* monoclinic WMoS₂Se₂ [No. 6], (001)-plane biaxial strain: -4.5%, cell clamped out of plane: revPBE (remark: doubtful) effective mass of electrons 0.41 m0
* orthorhombic SnSi₂N₄ [No. 74]: r2SCAN+rVV10 hole eff. mass (directional harmonic avg.) 0.635 m0
* cubic Ba₂PbHfO₆ [No. 225], constrained to the Ba₂PbTiO₆ lattice: DFT (r2SCAN) (remark: without LO-TO splitting) top zone-centre optical mode 844 cm⁻¹
* orthorhombic MgZn₂O₃ [No. 36], ordered Cmc21 structure with 33% unlike-atom pairs: DFT-PBEsol (remark: doubtful: it includes the strain energy of another functional's geometry) formation energy per atom -1.87 eV/atom
* Al: MACE-MPA-0 (machine-learned potential) G_H 27.56 GPa, VRH Young's modulus 74.33 GPa, elastic constant C11 115.0 GPa, elastic constant C12 65.06 GPa, elastic constant C44 29.42 GPa, Hill-averaged Poisson ratio 0.348 [expt.: shear modulus = 26.2 GPa (high purity, annealed), Young's modulus = 70 GPa (fcc), C11 = 108.2 GPa (fcc, single crystal, 298 K), C12 = 60.41 GPa (single crystal, 298 K), C44 = 28.3 GPa (fcc, single crystal), Poisson's ratio = 0.33 (fcc)]
* rhombohedral Li₂NbOsS₆ [No. 146]: SevenNet-0 (machine-learned potential) (remark: without LO-TO splitting) top zone-centre optical mode 429 cm⁻¹
* rock-salt CaTe: DFT-PBEsol mean atomic volume 31.1 Å3/atom [expt.: volume = 31.93 Å³/atom (diffraction)]
* tetragonal LaSc₂S₄I [No. 123]: DFT-PBEsol Debye temperature Θ_D from the average sound velocity 224.9 K